Simulation summary

formula & space group & system & theory & volume [Å3/atom] & measured \\
\hline
Cs2U2O7 & C2/m & +2.25% biaxial strain in the (001) plane & DFT (LDA) & 19 & - \\
Nb3W2Mo3 & Immm & +2% biaxial strain in the (001) plane & PET-OMat-S (machine-learned potential) & 17 & - \\
Ag2CuFr3Sb2 & No. 12 & - & DFT-PBEsol & 36 & - \\
Bi2MnSr & No. 119 & under 1.5 GPa & PET-OMat-S (machine-learned potential) & 29 & Bi2MnSr (I4/mmm) at ambient pressure: volume 30.32 Å³/atom (diffraction) \\
YScCu2Te4 & P2/m & - & DFT (r2SCAN) & 27 & - \\
Ni5Al & Pmmn & - & DFT (r2SCAN) & 11 & - \\
Pb3STeSe & C2/m & -1.2% biaxial strain in the (100) plane & MACE-MPA-0 (machine-learned potential) & 31 & - \\
CSi7 & P-4m2 & +1.5% uniaxial strain along [110] & MACE-MPA-0 (machine-learned potential) & 18 & - \\
Ni2Lu Laves phase & No. 227 & - & HSEsol & 14 & volume 14.69 Å³/atom (diffraction) \\
C4H9NO3 & No. 19 & - & rVV10 & 8 & volume 8.38 Å³/atom (100 K, diffraction) \\
In5BeO8 & No. 216 & - & MACE-MPA-0 (machine-learned potential) & 13 & - \\
FeLa2O4 & No. 69 & - & CHGNet 0.3.0 (machine-learned potential) & 14 & - \\